Computed values

r²SCAN+rVV10 run on beta-InSe (space group P63/mmc, hexagonal) finished: volume = 29.7 Å³ per atom
DFT (PBEsol) run on rock-salt LiBr finished: volume = 19.8 Å³ per atom [observed: volume 20.81 Å³/atom (diffraction)]
r2SCAN meta-GGA run on tetragonal Hg6ZnS7 (space group I-4m2, tetragonal) (remark: doubtful: the gap is so narrow that the bands may be crossed or inverted) finished: theoretical smallest direct gap = 0.115 eV
PET-MAD-S 1.6 (machine-learned potential) run on rhombohedral Si2GeSn (space group R3m, rhombohedral), biaxially strained by -3% in the (10-10) plane finished: volume = 23.2 Å³ per atom
LDA+U run on Cr4OS3Cl4 (space group Pmm2) finished: net moment = 1.00 μB per atom
rev-vdW-DF2 run on Ge2As2Te5 (space group P-3m1), at 0.5 GPa (remark: doubtful: the gap is so narrow that the bands may be inverted) finished: hole mass (harmonic mean over directions) = 0.052 m_e
SevenNet-0 (machine-learned potential) run on tetragonal Ca2ZrTaO6 (space group P4/mmm, tetragonal) (remark: without LO-TO splitting) finished: top optical phonon = 688 cm⁻¹
HSE06 hybrid DFT run on YAlN2 (space group R-3m) finished: theoretical smallest direct gap = 3.303 eV
DFT (PBE) run on orthorhombic ZrCr4In8 (space group Fmm2, orthorhombic) finished: net moment = 0.00 μB per atom
r2SCAN meta-GGA run on SnReSe2Te2 (space group Pm) finished: density of states within about 0.2 eV of the Fermi level = 0.442 states/eV per atom
HSE06@PBE run on Ba2ZrSnO6 (space group Fm-3m) finished: theoretical smallest direct gap = 6.074 eV [observed: BaZr0.5Sn0.5O3 (alloy, Pm-3m): band gap 4.2 eV (UV-vis diffuse reflectance at room temperature)]
PBEsol+D3(BJ) run on trigonal Zn2PCl (space group P3m1, trigonal), biaxially strained by +1.5% in the (0001) plane finished: volume = 21.0 Å³ per atom
r2SCAN meta-GGA run on Sb2SeTe2, sheet, +1.5% biaxial strain in its plane finished: theoretical smallest direct gap = 0.951 eV
r2SCAN meta-GGA run on rhombohedral K2LiLuCl6 (space group R-3m, rhombohedral) finished: theoretical band gap = 5.74 eV
DFT-LDA run on orthorhombic CoNiSn2 (space group Pmc21, orthorhombic), lattice fixed to that of CoNiGe2 finished: density of states within about 0.2 eV of the Fermi level = 0.321 states/eV per atom
MACE-MPA-0 (machine-learned potential) run on In3Ga2N5 (space group R-3m) finished: shear modulus (Hill average) = 88.46 GPa, Young's modulus (Hill average) = 227.9 GPa, elastic constant C11 = 307.9 GPa, elastic constant C12 = 133.7 GPa, elastic constant C13 = 96.75 GPa, elastic constant C33 = 346.1 GPa
DFT (PBEsol) run on orthorhombic AgCu2Al (space group Imm2, orthorhombic), ε_[001] = -2.4%, uniaxial finished: longest distance from Ag to its first shell of neighbours = 2.788 Å, mean transverse strain = 1.132 %
r2SCAN meta-GGA run on TaHf3N4 (space group R-3m), at 1.5 GPa finished: lattice constant a = 3.176 Å, lattice constant c = 30.95 Å, density = 14.23 g/cm³, mean distance to the nearest neighbour = 2.237 Å
DFT (PBE) run on MgCd2ZnS4 (space group Pmmm) finished: energy of formation = -0.71 eV per atom
vdW-DF run on rhombohedral B2Te3 (space group R-3c, rhombohedral) finished: mean electron mass = 0.31 electron masses
PW91 run on wurtzite InSb (remark: doubtful) finished: elastic constant C44 = 15.68 GPa, Poisson's ratio (Hill average) = 0.288, Vickers hardness (empirical estimate) = 2.761 GPa, longitudinal speed of sound in a polycrystal = 3.387 km/s, transverse speed of sound in a polycrystal = 1.847 km/s, elastic Debye temperature = 184.7 K [observed: InSb (F-43m): Poisson's ratio 0.298 (isotropic average of measured elastic constants), Knoop hardness 220 kgf/mm², or 2.16 GPa (25 g load, orientation-dependent), longitudinal speed of sound 3.8 km/s, transverse speed of sound 1.91 km/s (293 K); InSb (zincblende, F-43m): Debye temperature 200 K (from elastic constants)]
Stillinger-Weber (force field) run on CdHg2S3 (space group P3m1) finished: bulk modulus = 66 GPa
PET-MAD-S 1.6+D3(BJ) (machine-learned potential) run on Zn8S7Se (space group Pm), -1.5% uniaxial strain along [010] finished: energy relative to the unstrained cell = 1.394 meV/atom, uniaxial stress, positive in tension = -1.458 GPa
GFN1-xTB (tight binding) run on TiO2(B) (space group C2/m), +3.6% uniaxial strain along [010], other dimensions held (remark: doubtful) finished: hole mass (harmonic mean over directions) = 4.145 m_e [observed: unstrained TiO2 (anatase, I41/amd): hole mass 0.8 m_e (298 K)]
r2SCAN meta-GGA run on orthorhombic MoSnS4 (space group Cmmm, orthorhombic), at 2 GPa finished: density of states within about 0.2 eV of the Fermi level = 0.471 states/eV per atom
r2SCAN meta-GGA run on trigonal Te (space group P3121) (remark: without LO-TO splitting) finished: top optical phonon = 143 cm⁻¹ [observed: highest zone-centre phonon 141.2 cm⁻¹ (powder, Raman)]
PBE+D3(BJ) run on Bi2Sb2STe5 (space group C2/m) finished: volume = 31.3 Å³ per atom
HSE06 hybrid DFT run on GeSb2STe3, atomically thin sheet, uniaxially strained by +1.6% along a shortest lattice vector, transverse dimensions unchanged (remark: doubtful) finished: electron affinity = 4.29 eV
SCAN run on cubic Li3Ga (space group Fm-3m, cubic) finished: density of states within about 0.2 eV of the Fermi level = 0.386 states/eV per atom, mean Fermi velocity = 8.367 10⁵ m/s
DFT (PBEsol) run on Sr2ScNbO6 (space group Amm2) finished: volume = 13.3 Å³ per atom
optB86b-vdW run on L12 Ni3Pt finished: net moment = 0.59 μB per atom [observed: saturation moment per atom 0.415 μB (Cu3Au type, 0 K, ordered state)]
DFT (PBEsol) run on wurtz-stannite Li2CdSnS4 finished: lowest optical phonon at the zone centre (negative if imaginary) = 41.53 cm⁻¹, mean electronic relative permittivity = 5.149, long-wavelength refractive index (mean over directions) = 2.269